{"compound": "α-As2Te3", "experiment": "band gap 0.46 eV (alpha, monoclinic)", "method": "r2SCAN+D3(BJ)", "calculated direct gap Eg,dir [eV]": 0.655}
{"compound": "NaLaSe2", "space_group": "P-3m1, trigonal", "method": "GW (G0W0 from HSE06)", "calculated direct gap Eg,dir [eV]": 3.834}
{"compound": "B3AlP3As", "space_group": "Amm2, orthorhombic", "method": "rSCAN", "remark": "doubtful: the gap is so narrow that the bands may be crossed or inverted", "calculated direct gap Eg,dir [eV]": 0.439}
{"compound": "wurtzite CdS", "system": "+2% uniaxial strain along [0001], other dimensions held", "experiment": "unstrained CdS (P63mc): band gap 2.42 eV (bulk)", "method": "WC", "calculated direct gap Eg,dir [eV]": 0.926}
{"compound": "Al3NP2", "space_group": "Imm2", "system": "at 20 GPa", "method": "B1WC", "calculated direct gap Eg,dir [eV]": 0.641}
{"compound": "Mg2SiO4", "space_group": "P-3m1", "system": "+2.4% uniaxial strain along [1-100], other dimensions held", "experiment": "unstrained Mg2SiO4 (forsterite, Pnma): optical gap 7.5 eV (single crystal, onset of absorption, possibly excitonic, band gap may be higher, optical transmission)", "method": "DFT-PBEsol", "calculated direct gap Eg,dir [eV]": 4.535}
{"compound": "SrNbNO2", "space_group": "I4cm, tetragonal", "system": "+1% uniaxial strain along [110]", "experiment": "unstrained SrNbNO2 (alloy, I4/mcm): band gap 1.9 eV (optical absorption edge)", "method": "DFT-PBEsol", "calculated direct gap Eg,dir [eV]": 1.145}
{"compound": "β-Ga2O3", "system": "+1% biaxial strain in the (001) plane", "experiment": "unstrained Ga2O3 (β, C2/m): smallest direct gap 4.9 eV (ARPES)", "method": "AM05", "calculated direct gap Eg,dir [eV]": 2.246}